DFT results

Ag3In4Sn (space group Pm), +2% uniaxial strain along [001]
functional: MACE-MPA-0 (machine-learned potential)
V/N: 23.8 Å^3/atom

ordered Si₀.₁₂₅Ge₀.₈₇₅ (space group Amm2, orthorhombic), ε_[010] = -1%, uniaxial
functional: DFT-PBE
V/N: 23.4 Å^3/atom

SrAl₂ZrO₆ (space group P4/mmm, tetragonal)
functional: rigid-ion Morse (force field)
V/N: 10.2 Å^3/atom

AlPO₄ (space group I4̄, tetragonal), +1% isotropic strain within the (001) plane
functional: DFT (r2SCAN)
V/N: 15.6 Å^3/atom
experiment: unstrained AlPO4 (I-4): volume 12.94 Å³/atom (diffraction)

Li₂PdAl (space group F4̄3m, cubic)
functional: DFT-PBEsol
V/N: 13.7 Å^3/atom
experiment: volume 13.72 Å³/atom (diffraction)

Ni₃Cu₃In₂ (space group R3̄m, rhombohedral)
functional: MACE-MPA-0 (machine-learned potential)
V/N: 13.7 Å^3/atom

CuGaO₂ (space group Pna2₁, orthorhombic), -1.5% isotropic strain within the (100) plane
functional: DFT-PBEsol
V/N: 11.5 Å^3/atom
experiment: unstrained CuGaO2 (Pna21): volume 11.90 Å³/atom (293 K, diffraction)

AuGaTe2 (space group R-3m)
functional: PET-OMat-S (machine-learned potential)
V/N: 25.1 Å^3/atom

AgAl₃ (space group Pm3̄m, cubic)
functional: DFT-PBE
V/N: 16.9 Å^3/atom

MoAs (space group I4₁md, tetragonal)
functional: SevenNet-0 (machine-learned potential)
V/N: 16.4 Å^3/atom

wurtzite InN (space group P63mc), -1.5% biaxial strain in the (11-20) plane
functional: MACE-MPA-0 (machine-learned potential)
V/N: 15.9 Å^3/atom
experiment: unstrained InN (P63mc): volume 15.39 Å³/atom (diffraction)

ordered Ga₀.₅In₀.₅P₀.₅Sb₀.₅ (space group R3m, rhombohedral), ε_[0001] = +1.6%, uniaxial
functional: revPBE+D3
V/N: 27.7 Å^3/atom

Al₂O₃ (space group R3m, rhombohedral), +1.5% isotropic strain within the (0001) plane
functional: DFT (LDA)
V/N: 9.1 Å^3/atom
experiment: unstrained Al2O3 (R-3c): volume 8.47 Å³/atom (diffraction)

ordered Sn₀.₃Si₀.₂Ge₀.₅ (space group R3m, rhombohedral), ε_[0001] = -0.8%, uniaxial
functional: GFN1-xTB (tight binding)
V/N: 25.9 Å^3/atom

CdSn₅S₆ (space group Pm, monoclinic), -0.75% isotropic strain within the (010) plane
functional: r2SCAN+rVV10
V/N: 23.4 Å^3/atom

InGa₂P₂As (space group P3m1, trigonal)
functional: DFT-PBEsol
V/N: 22.7 Å^3/atom